Computed values

tetragonal ordered Cd$_{0.25}$Zn$_{0.75}$O (space group P$\bar{4}$m2, tetragonal), -1.5% (001) biaxial strain | rSCAN | average volume per atom: 12.7 Å^3/atom
tetragonal LaCuGa$_3$ (space group I4mm, tetragonal), +1% [110] uniaxial strain | r²SCAN | average strain perpendicular to the loading direction: -0.242 %
orthorhombic Li$_2$PbI$_4$ (space group Imma, orthorhombic) | GGA-PBEsol | m$_h$* (harmonic average over directions): 0.117 m₀ | G$_{VRH}$: 9.57 GPa | aggregate Young's modulus Y (VRH): 24.94 GPa | ν$_{VRH}$: 0.303 | polycrystalline longitudinal sound velocity: 2.600 km/s
rhombohedral ZrVFe$_3$Co (space group R3m, rhombohedral), lattice parameters set to ZrNbFe$_3$Co values | MS-PBEl | net spin moment: 0.46 Bohr magnetons per atom
C16H14IN3S2 (space group P1), at 6 GPa | rVV10 | theoretical energy band gap: 2.17 eV
tetragonal Ta$_3$TiW$_2$Pt$_2$ (space group I4mm, tetragonal) | HSE | average volume per atom: 16.5 Å^3/atom
cubic Be$_3$HgS$_4$ (space group P$\bar{4}$3m, cubic) | HSE | theoretical smallest valence-to-conduction band gap at the same k-point: 3.436 eV | m$_h$* (harmonic average over directions): 0.518 m₀
monoclinic W$_2$VSe$_6$ (space group Cm, monoclinic) | r2SCAN+D3(BJ) | lattice constant a: 12.88 Å | lattice parameter b: 3.308 Å | c lattice constant: 9.965 Å | density: 8.151 g/cm³ | mean nearest-neighbour distance: 2.500 Å | conventional unit cell angle β: 121.1 deg
triclinic C$_2$H$_6$N$_{10}$O$_2$ (space group P$\bar{1}$, triclinic), at 4 GPa | rVV10 | theoretical smallest valence-to-conduction band gap at the same k-point: 3.005 eV
MoGa6 (space group Fm-3m) | r²SCAN | average volume per atom: 16.9 Å^3/atom
CoCuIn (space group I4mm), at 8 GPa | HSE | N(E) within ~0.2 eV of E$_F$: 0.258 states/eV per atom | average v$_F$: 8.026 10⁵ m/s
monoclinic PtSi (space group C2/m, monoclinic) | N12 | average volume per atom: 15.2 Å^3/atom; vs experiment: PtSi (Pnma): volume = 14.79 Å³/atom (diffraction)
hexagonal Co$_6$TiSi$_4$ (space group P$\bar{6}$m2, hexagonal) | r²SCAN | lattice constant a: 6.454 Å | c lattice constant: 3.471 Å | density: 6.814 g/cm³ | mean nearest-neighbour distance: 2.274 Å | minimum distance from Co to its nearest neighbors: 2.211 Å | distance from Co to its farthest first-shell neighbor: 2.834 Å
C14H16Cl2N2O6 (space group P-1) | r2SCAN+D4 (remark: doubtful) | m$_h$* (harmonic average over directions): 5.598 m₀
tetragonal MgCoSn (space group P4/nmm, tetragonal) | PET-OMat-S (machine-learned potential) | average volume per atom: 18.4 Å^3/atom
cubic Na$_9$AsTe$_3$ (space group Pm$\bar{3}$m, cubic) | GGA-PBEsol | ν$_{VRH}$: 0.244 | polycrystalline longitudinal sound velocity: 3.634 km/s | polycrystalline transverse sound velocity: 2.115 km/s | θ$_D$ from the mean sound velocity: 227.6 K